Calculated properties

When CaMgCd4 (F-43m) is calculated with r²SCAN, the volume is 23.6 Å³ per atom.
When LiBePdBr5 (C2/m) is calculated with r²SCAN+rVV10, the volume is 24.6 Å³ per atom.
When NbVO5 (P21/m) is calculated with r²SCAN+rVV10, the volume is 11.7 Å³ per atom.
We ran r²SCAN+rVV10 on K2PbO3 (Cmc2_1) and found that its volume is 18.1 Å³ per atom. Experiment gives K2PbO3 (P63/mcm) a volume of 15.87 Å³/atom (diffraction).
When KReO4 (F-43m) is calculated with r²SCAN, the volume is 42.6 Å³ per atom. In experiments on KReO4 (I41), the volume is 16.84 Å³/atom (diffraction).
We ran r²SCAN on HfTi2B4 (Immm) and found that its volume is 10.3 Å³ per atom.
We ran r²SCAN+rVV10 on TlZnMoO4(OH) (C2/m) and found that its volume is 16.4 Å³ per atom.
We ran r²SCAN+rVV10 on CaGeTe2 (P4/mmm) and found that its volume is 29.4 Å³ per atom.
We ran r²SCAN on PbNb2O6 (P-31m) and found that its volume is 14.5 Å³ per atom. When PbNb2O6 (R3m) is measured, the volume is 13.62 Å³/atom (diffraction).
When Li2TiS3 (Fddd) is calculated with r²SCAN+rVV10, the volume is 16.1 Å³ per atom.
When Zr2N2Se (P6_3/mmc) is calculated with r²SCAN+rVV10, the volume is 15.2 Å³ per atom.
When CaCu3Co4O12 (Im-3) is calculated with r²SCAN+U, the volume is 8.9 Å³ per atom.
We ran r²SCAN+rVV10 on Na2ZnSe2 (Ibam) and found that its volume is 23.1 Å³ per atom.
When RuBe (Pm-3m) is calculated with PBE, the volume is 10.8 Å³ per atom.
When BeAuScS3 (P-3m1) is calculated with r²SCAN, the volume is 19.5 Å³ per atom.
When TlBiS2 (R3m) is calculated with r²SCAN+rVV10, the volume is 27.0 Å³ per atom. Experiment gives TlBiS2 (R-3m) a volume of 26.59 Å³/atom (295 K, diffraction).
We ran r²SCAN+rVV10 on TiW2NiB3 (C2/m) and found that its volume is 10.2 Å³ per atom.
We ran r²SCAN on Mg2Si (Fm-3m) and found that its volume is 21.2 Å³ per atom. In experiments on Mg2Si (Fm-3m), the volume is 21.22 Å³/atom (diffraction).
We ran r²SCAN on Li2NiAsH (P4/mmm) and found that its volume is 10.2 Å³ per atom.
We ran r²SCAN on Mo2P3 (Cmc2_1) and found that its volume is 14.7 Å³ per atom.
When Sr2AsI (R-3m) is calculated with r²SCAN+rVV10, the volume is 35.4 Å³ per atom.
When AgBiSnS3 (Pmn2_1) is calculated with r²SCAN, the volume is 27.5 Å³ per atom.
We ran r²SCAN+rVV10 on Tl6ZnS4 (P63mc) and found that its volume is 27.9 Å³ per atom.
When Lu2NiPd (P4/mmm) is calculated with r²SCAN, the volume is 18.8 Å³ per atom.
When MnGe3Se4 (R3m) is calculated with r²SCAN+rVV10, the volume is 21.7 Å³ per atom.
When TbRhIn (P-62m) is calculated with r²SCAN, the volume is 21.1 Å³ per atom. As measured, it has a volume of 21.02 Å³/atom (diffraction).
We ran r²SCAN+rVV10 on NaAgTe6 (Cmmm) and found that its volume is 29.4 Å³ per atom.
We ran r²SCAN on CuSe (P-6m2) and found that its volume is 19.9 Å³ per atom. In experiments on CuSe (P63/mmc), the volume is 19.31 Å³/atom (diffraction).
When Ti4Mo3Zn (R-3m) is calculated with r²SCAN, the volume is 15.9 Å³ per atom.
We ran r²SCAN+rVV10 on Hf5Si3N (I4/mcm) and found that its volume is 16.9 Å³ per atom.
We ran r²SCAN on CaRhH3 (Cmcm) and found that its volume is 10.3 Å³ per atom.
We ran r²SCAN on In4Ge5Se4Br2 (R-3m) and found that its volume is 28.8 Å³ per atom.